Simulation summary

crystal & symmetry & case & functional & calculated band gap [eV] & experimental value \\
\hline
Zn₂NBr & - & sheet, in-plane ε_xx = ε_yy = +2% & HSE06@PBE & 1.77 & - \\
Sr₂TiSnO₆ & I4/m & - & PBE0 & 5.34 & - \\
Ge₄SSe₃ & Pm & - & GLLB-SC & 1.43 & GeS0.25Se0.75 (alloy, Pnma): band gap = 1.27 eV (nanostructure, diffuse reflectance) \\
Mg₆AlSn & P6̄m2 & biaxial ε_∥ = +2.25%, (112̄0) plane & rev-vdW-DF2 & 0.00 & - \\
Cd2ZnSe3 & I-4m2 & -1% biaxial strain in the (001) plane & DFT (PBE) & 0.59 & unstrained Cd2ZnSe3 (alloy, P63mc): band gap = 1.99 eV (295 K, photoluminescence) \\
Mo₂S₃Se & P2₁/m & - & GW (G0W0@PBE) & 1.04 & Mo2S3Se (alloy, P63/mmc): optical gap = 1.79 eV (1 layer, photoluminescence) \\
CdPt7 & Fm-3m & - & DFT (PBE) & 0.00 & - \\
MoRe₂O₉ & P4/mmm & biaxial ε_∥ = +2%, (100) plane & r2SCAN meta-GGA & 0.00 & - \\
Al2O3 & R3m & - & DFT (PBEsol) & 4.05 & Al2O3 (phase not stated): band gap = 8.8 eV \\
Ge₂BiSbS₅ & Cm & uniaxial strain ∥ [001]: -1.5% & DFT-LDA & 0.24 & - \\
NaTlZn₂F₆ & Pmm2 & at 7.5 GPa & HSE06@PBE & 5.29 & - \\
GeSi8C & Imm2 & +2.25% shear strain between [010] and [100] & DFT (PBE) & 0.00 & - \\
OICl & R3̄ & - & r2SCAN+rVV10 & 1.33 & - \\
Sr₂PbMoO₆ & Fm3̄m & at 4.5 GPa & HSE06@PBE & 1.50 & - \\
Cu2ZnSnSe4 & I-42m & -1.6% biaxial strain in the (001) plane & HSE06 hybrid DFT & 0.62 & unstrained Cu2ZnSnSe4 (kesterite, I-4): band gap = 1.0 eV (approximate value) \\
Cd₆SSe₂Te₃ & Cm & biaxial ε_∥ = -0.75%, (001) plane & DFT (PBEsol) & 0.17 & - \\
BeCd₂SSe₂ & Imm2 & - & DFT (PBE) & 1.07 & - \\
HgF₂ & Fm3̄m & - & GW (G0W0@PBE) & 2.43 & - \\
AsTe & Fm3̄m & uniaxial strain ∥ [111]: +0.8% & DFT (PBE) & 0.00 & - \\
ScAlN2 & C2/m & - & DFT (PBEsol) & 0.68 & - \\
NbMoS₂Se₂ & - & sheet & revPBE & 0.00 & - \\
WMoSe₄ & - & sheet, uniaxial strain of -0.75% in the sheet plane, transverse to the shortest primitive vector & HSE06@PBE & 2.06 & - \\
Ta₃NbC₄ & C2/m & +1.6% axial strain along [010] at fixed cross-section & DFT (PBEsol) & 0.00 & - \\
half-Heusler ScNiBi & - & biaxial ε_∥ = -0.8%, (001) plane & GW (G0W0@PBE) & 0.47 & - \\